Simulation summary

With PBE+U, we obtain for NaLiMn2O4 (P2) a magnetic moment per atom of 0.0 Bohr magnetons per atom. Calculations on IrCoNiSi₆ (Imm2, no. 44) with MACE-MPA-0 (machine-learned potential) yield a bulk modulus of 171 GPa. In experiments on Se (P21/c) at ambient pressure, the volume is 29.81 Å³/atom (299 K, diffraction). With PBE, we obtain for selenium (C2/m, no. 12) (P = 0.5 GPa) a cell volume per atom of 23 Å³/atom. Calculations on PbSi₅C₆ (P3m1, no. 156) (-3.6% (0001) biaxial strain) with HSE06 yield a computed minimum direct band gap of 0.700 eV. When BN (P63/mmc) is measured, the band gap is 6.4 eV (hexagonal, approximate). With GW (G₀W₀@PBE), we obtain for h-BN (P63/mmc) a computed band gap of 4.9 eV. With PBE, we obtain for LiZnB2 (P-6m2) (at 4 GPa) a mean density of states in a window of roughly ±0.2 eV centred on EF of 0.145 states/eV per atom. With HSE06@PBE, we obtain for ordered Mg₀.₅Zn₀.₅Sn₀.₅Ge₀.₅O₃ (R3, no. 146) (P = 4 GPa) a computed band gap of 4.3 eV. With PBEsol, we obtain for Mg2ZrTiO6 (Fm-3m) a computed minimum direct band gap of 1.182 eV. With HSE06, we obtain for In3AlAs4 (P3m1) a computed band gap of 0.7 eV. With RPBE, we obtain for a 2D sheet of boron arsenide a conduction band minimum below the vacuum level of 4.0 eV. Experiment gives MgFe2O4 (spinel, Fd-3m) a saturation moment per atom of 0.157 μB (0 K). Calculations on MgFe2O4 (I41/amd) with PBE yield a magnetic moment per atom of 0.0 Bohr magnetons per atom. Calculations on In4AlP5 (R3m) (+2% uniaxial strain along [0001]) with PBEsol yield an average transverse strain of -0.445 %. With r2SCAN, we obtain for Ba2HfRuO6 (Fm-3m) (+1.5% uniaxial strain along [001]) a calculated density of 7.879 g/cc, an average nearest-neighbour interatomic distance of 2.192 Å, a shortest center-to-vertex distance in the Hf coordination polyhedron of 2.063 Å, a maximum first-shell bond length around hafnium of 2.098 Å and an average transverse strain of -0.323 %. Experiment gives Ta2O5 (phase not stated) a static permittivity of 25 (298 K, approximate). With PBEsol, we obtain for tantalum(V) oxide (Cmmm, no. 65) a static εr of 123. Calculations on HfSnS₄ (P3m1, no. 156) with r²SCAN+D3(BJ) yield a formation energy from the elements of -1.2 eV per atom. Experiment gives NbN (Fm-3m) a plasma energy of 8.89 eV (film, Drude-Lorentz fit to a published dielectric function) and a plasma energy of 9.15 eV (film, Drude-Lorentz fit to a published dielectric function). With PBE, we obtain for WC-type niobium mononitride a mean density of states in a window of roughly ±0.2 eV centred on EF of 0.113 states/eV per atom, an intraband plasma frequency ωp (isotropic average) of 1.532 eV, a bare in-plane plasma frequency ωp,ab of 1.621 eV, an intraband plasma frequency ωp (E ∥ c) of 1.334 eV, a direction-averaged ρλ of 63.24 10⁻¹⁶ Ω m² and an in-plane ρλ product of 57.03 10⁻¹⁶ Ω m².